| crystal | space group | system | method | remark | result | experiment |
|---|---|---|---|---|---|---|
| Mg4 O5 Zn1 | #87 | - | DFT (PBE) | doubtful | hole effective mass (harmonic mean over directions) 2.485 m_0 | - |
| zinc blende GaP | - | ε<sub>biax</sub> = +2% in the (110) plane | GLLB-SC | - | calculated energy band gap 2.2 eV | unstrained GaP (zinc blende, F-43m): band gap 2.26 eV (indirect) |
| Sb4 Se3 Te3 | - | freestanding sheet, biaxial in-plane strain ε = +1.5% | PBE+D3(BJ) | - | effective mass of electrons 0.11 m_0 | - |
| N2 Sn1 Zn1 | #160 | ε<sub>biax</sub> = +1% in the (0001) plane | DFT (r2SCAN) | - | volume per atom 14 Å3/atom | - |
| As3 Cd4 Cs1 | #166 | - | r2SCAN+D3(BJ)-ATM | - | density of states within about 0.2 eV of the Fermi energy 0.035 states/eV per atom | - |
| Mo2 W1 | #69 | uniaxial strain ε = +1.5% along [001] | EAM (force field) | - | strain energy E<sub>s</sub> 3.777 meV atom⁻¹; longitudinal stress in uniaxial tension (+) or compression (−) 5.138 GPa | - |
| rock salt LaP | - | ε<sub>biax</sub> = +2.4% in the (001) plane | DFT (PBEsol) | - | lowest Γ-point phonon frequency excluding acoustic modes (imaginary reported as negative) 128.2 cm⁻¹ | - |
| SnO2 | P3121 | - | GLLB-SC | - | effective mass of electrons 0.44 m_0 | SnO2 (P42/mnm): electron mass 0.3 m_e (density-of-states) |
| HfSn3S7Se | Pm | +1% uniaxial strain along [100] | PBE+D3(BJ) | - | volume per atom 23 Å3/atom | - |
| C1 Hf2 N2 Zr1 | #139 | - | PET-MAD-S 1.6 (machine-learned potential) | - | volume per atom 12 Å3/atom | - |
| Cl2 Li1 Na1 | #123 | - | DFT (PBEsol) | - | B<sub>0</sub> 30 GPa | - |
| WC-type NbN | - | - | PET-OMat-S (machine-learned potential) | - | ΔE relative to the B1 phase -244.8 meV atom⁻¹ | - |
| Li3CuCr2F12 | P-3 | - | DFT (r2SCAN) | - | magnetization M 0.2 Bohr magnetons per atom | - |
| WC-type VC | - | +2% (0001) biaxial strain, out-of-plane dimension fixed | DFT-LDA | doubtful | strain energy E<sub>s</sub> 14.23 meV atom⁻¹; mean biaxial stress (tension positive) 12.61 GPa | - |
| Al1 Cu1 | #59 | ε<sub>biax</sub> = +3.6% in the (010) plane | PET-MAD-S 1.6 (machine-learned potential) | - | volume per atom 14 Å3/atom | unstrained Al1 Cu1 (C2/m): volume 14.03 Å³/atom (diffraction) |
| Bi1 Sb3 Se2 Te4 | - | freestanding sheet, biaxial in-plane strain ε = +1% | PBE+D3(BJ) | - | E<sub>vac</sub> − E<sub>CBM</sub> 4.5 eV | - |